compound; symmetry; case; functional; remark; result; experiment
BiCu3S3; R-3; -; MACE-MPA-0 (machine-learned potential); -; cell volume per atom 19.2 Å^3/atom; BiCu3S3 (P212121): volume = 19.26 Å³/atom (diffraction)
CoGaNa2O4; C2/m; +2.4% [010] uniaxial strain; DFT-r2SCAN; -; "total energy per atom referenced to zero strain 5.117 meV/atom; longitudinal stress in uniaxial tension (+) or compression (−) 6.954 GPa"; -
ordered Sc0.8In0.2N; I4/m; -; TPSS; -; computed bandgap energy 1.01 eV; -
Br2H4MnO2; C2/m; -; DFT-r2SCAN; not the ground state; computed bandgap energy 2.96 eV; -
Ru6Ta5Ti; P2/m; pressurized to 12 GPa; DFT-r2SCAN; -; "a 5.342 Å; unit cell dimension b 4.299 Å; c 7.838 Å; density 14.46 g/cm^3; mean nearest-neighbour distance 2.607 Å"; -
zinc-blende HfC; F-43m; -; DFT-PBEsol; doubtful: the gap is so narrow that the bands may be inverted; hole effective mass m_h* harmonically averaged over directions 0.729 m_e; -
CdEuO2; P6_322; -; PBE+U; -; heat of formation -2.06 eV/atom; -
NbSi6Ta2; C222; +2.4% [010] uniaxial strain; DFT-r2SCAN; -; density of states N(E) averaged over approximately E_F ± 0.2 eV 0.317 states/eV per atom; -
Mn3WZn4; P4/mmm; -; DFT-PBEsol; -; computed bandgap energy 0.00 eV; -
NiAs-type MoN; -; +3% [11-20] uniaxial strain, lateral dimensions fixed; DFT-PBEsol; -; "density of states N(E) averaged over approximately E_F ± 0.2 eV 0.482 states/eV per atom; ⟨v_F⟩ 6.714 10⁵ m/s; longitudinal stress in uniaxial tension (+) or compression (−) 16.98 GPa"; -
Ag; C2/m; +2.4% biaxial strain parallel to (001); EAM (force field); -; "total energy per atom referenced to zero strain 4.000 meV/atom; mean in-plane stress (negative in compression) 1.448 GPa"; -
AlCNW; P3m1; -; PET-OMAD-S (machine-learned potential); -; "modulus of rigidity (Hill average) 51.48 GPa; Hill-averaged Young's modulus 143.1 GPa; elastic modulus C11 311.4 GPa; elastic modulus C12 176.5 GPa; elastic modulus C13 144.8 GPa; elastic modulus C33 403.6 GPa"; -
ZnHgTe2; R3m; +1% biaxial strain in the (0001) plane; Stillinger-Weber (force field); -; cell volume per atom 31.2 Å^3/atom; -
Ba2ZrHfO6; Fm-3m; -; HSEsol; -; computed smallest valence-to-conduction band gap at the same k-point 4.866 eV; -
BaSnO2; R3m; -; DFT (LDA); doubtful: it includes the strain energy of another functional's geometry; heat of formation -2.02 eV/atom; -
Hf2TiTaO8; P2; -; CHGNet 0.3.0 (machine-learned potential); without LO-TO splitting; highest-frequency Γ mode without LO–TO splitting 694 1/cm; -
SSeZr; -; 2D slab; DFT-PBE; -; ionisation energy 5.84 eV; -
Ge2N4Si; Cc; -; DFT (LDA); doubtful; hole effective mass m_h* harmonically averaged over directions 1.248 m_e; -
beta-Si3N4; P63/m; -1% biaxial strain in the (10-10) plane; GFN1-xTB (tight binding); -; electron band mass 1.22 m_e; Si3N4 (amorphous): electron mass = 0.5 m_e (film, approximate value)
In3GaTe2Se2; P3m1; -; PBE+D3(BJ); doubtful; "elastic modulus C44 8.39 GPa; ν_H 0.277"; -
N3NbTa2; P-6; +1% biaxial strain parallel to (10-10), zero out-of-plane strain; DFT-PBEsol; doubtful; density of states N(E) averaged over approximately E_F ± 0.2 eV 0.110 states/eV per atom; -
Cd2ClP; R3m; -; DFT-PBEsol; -; cell volume per atom 27.3 Å^3/atom; -
B2CNi2Y; I4/mmm; +2% biaxial strain parallel to (001); DFT-PBEsol; -; density of states N(E) averaged over approximately E_F ± 0.2 eV 0.440 states/eV per atom; -
CuNiSeTe; Pmm2; -; DFT-PBE; doubtful: it includes the strain energy of another functional's geometry; heat of formation 0.01 eV/atom; -